Formula; Symmetry; System; Functional; Remark; Result; measured
MgMo2S4; Fd-3m, No. 227; -; PBEsol+SOC; -; DOS within ~0.4 eV of EF 1.008 states/eV per atom; -
Pt2Se3Te; P3m1, No. 156; -; vdW-DF-cx; -; DOS within ~0.2 eV of EF 0.323 states/eV per atom; -
kesterite CZTS; -; -; PBEsol; without LO-TO splitting; top zone-centre optical mode 339 cm⁻¹; highest zone-centre phonon 352 cm⁻¹ (single crystal, polarised Raman scattering)
Ca2Zn3La; P4/mmm; -; LDA; -; DOS within ~0.2 eV of EF 0.763 states/eV per atom; -
TiMoP2; P-3m1, No. 164; -; PBEsol+SOC; -; calculated Eg 0.00 eV; -
Cd4S2SeTe; P-4m2, No. 115; -; HSE06; -; calculated direct gap Eg,dir 1.362 eV; -
TiIrCu; Cmcm, No. 63; lattice parameters set to ZrIrCu values; r2SCAN; -; min. optical phonon freq. at Γ (imag. as negative) 61.53 cm⁻¹; -
NiPd5; P-62m; -; SevenNet-l3i5 (machine-learned potential); -; bulk modulus B 173 GPa; -
NiSe2 (nickel diselenide); P-3m1, No. 164; ε_biax = -2.4% in the (0001) plane; LDA; -; "DOS within ~0.2 eV of EF 0.544 states/eV per atom; ⟨vF⟩ 4.941 10⁵ m/s"; -
Li2TlSbO4; I-42m, No. 121; -; HSE06; -; min. optical phonon freq. at Γ (imag. as negative) 74.52 cm⁻¹; -
Rb2Cd2F4BrCl; I4mm; -; WC; -; heat of formation -2.18 eV atom⁻¹; -
CuHg2GaSe4; I-42m; -; HSE06; -; average volume per atom 25.6 Å3/atom; -
Ta3Nb2W; Cmmm, No. 65; -; r2SCAN; -; min. optical phonon freq. at Γ (imag. as negative) 103.1 cm⁻¹; -
rutile iridium oxide; -; -2% [110] uniaxial strain; r2SCAN; -; "lattice parameter a 4.444 Å; c 3.181 Å; mass density 11.85 g cm⁻³; mean distance to the closest neighbouring atom 1.947 Å; shortest Ir–neighbor distance in the first coordination shell 1.928 Å; maximum first-shell bond length around iridium 1.999 Å"; "unstrained IrO2 (rutile, P42/mnm): a = 4.49, c = 3.14 Å; unstrained IrO2 (tetragonal, P42/mnm): density 11.72 g/cm³"
ZrTiSi; I4/mmm, No. 139; ε_biax = -1.2% in the (001) plane; HSE06; without LO-TO splitting; top zone-centre optical mode 356 cm⁻¹; -
V4SnC2Se; P-6m2, No. 187; -; PBEsol; -; "DOS within ~0.2 eV of EF 0.728 states/eV per atom; isotropic shear modulus μ (Hill approximation) 95.02 GPa; isotropic Young's modulus in the Voigt–Reuss–Hill (VRH) scheme 241.7 GPa; C11 289.4 GPa; C12 87.84 GPa; C13 135.9 GPa"; -
In2GaAlN4; R3m, No. 160; -; vdW-DF3-opt2; -; average volume per atom 13.4 Å3/atom; -
MoFe3Si2; P4/mmm; +1.6% uniaxial strain along [001]; r2SCAN; -; min. optical phonon freq. at Γ (imag. as negative) 144.9 cm⁻¹; -
NiAuSn2; P-3m1, No. 164; -; r2SCAN; without LO-TO splitting; top zone-centre optical mode 221 cm⁻¹; -
ScTiNi4Al2; P4/mmm; -; PBEsol; -; bulk modulus B 160 GPa; -
Hf3S3Se2Te; R3, No. 146; -; optB88-vdW; -; calculated direct gap Eg,dir 1.346 eV; -
TiTaVC2; C2, No. 5; -; r2SCAN; -; "DOS within ~0.4 eV of EF 0.447 states/eV per atom; highest Γ-point phonon frequency of the simulation cell 812.4 cm⁻¹; TiTa2C2–TiV2C2 mixing energy (Immm endmembers as reference) 35.55 meV per atom"; -
half-Heusler YNiBi; -; -; GW (G₀W₀@PBEsol); -; calculated Eg 0.65 eV; -
Ga4AlN2As3; R3m, No. 160; ε_biax = +0.5% in the (0001) plane; rMS-RPBEl; -; DOS within ~0.2 eV of EF 0.100 states/eV per atom; -